Computed values

Q: What does HSE give for half-Heusler TiIrSb in F-43m (uniaxially strained by +1.2% along [110])?
A: The calculated min. direct gap is 2.480 eV.
As measured, unstrained TiIrSb (F-43m) has a smallest direct gap of 2.4 eV (powder, diffuse reflectance).

Q: What does r²SCAN give for IrGe in P4/nmm?
A: The ρ is 14.52 g/cm3, the ⟨dNN⟩ is 2.518 Å, the a-axis length is 3.394 Å, the length of lattice vector c is 5.258 Å and the average distance from the Ir site to its 10 nearest neighbors is 2.774 Å.

Task: estimate the PET-MAD-S 1.6 (machine-learned potential) result for In2Al3P5 in I-4m2.
Answer: average volume per atom 22.5 A^3/atom

Q: What does PET-OMat-S (machine-learned potential) give for InYAl4 in P-3m1 (remark: without LO-TO splitting)?
A: The highest phonon wavenumber at q = 0 (without LO–TO splitting) is 361 1/cm.

Q: What does rev-vdW-DF2 give for Nb5VCN5 in P3m1?
A: The calculated bandgap is 0.00 eV.

Q: What does r²SCAN give for W2Ru3Ir3 in P-6m2?
A: The average volume per atom is 14.2 A^3/atom.

Q: What does MACE-MPA-0 (machine-learned potential) give for Mg4P2O in I4/mmm (remark: without LO-TO splitting)?
A: The highest phonon wavenumber at q = 0 (without LO–TO splitting) is 532 1/cm.

Task: estimate the SevenNet-0 (machine-learned potential) result for In5PSb4 in I-4.
Answer: lowest Γ-point phonon frequency excluding acoustic modes (imaginary reported as negative) 45.58 1/cm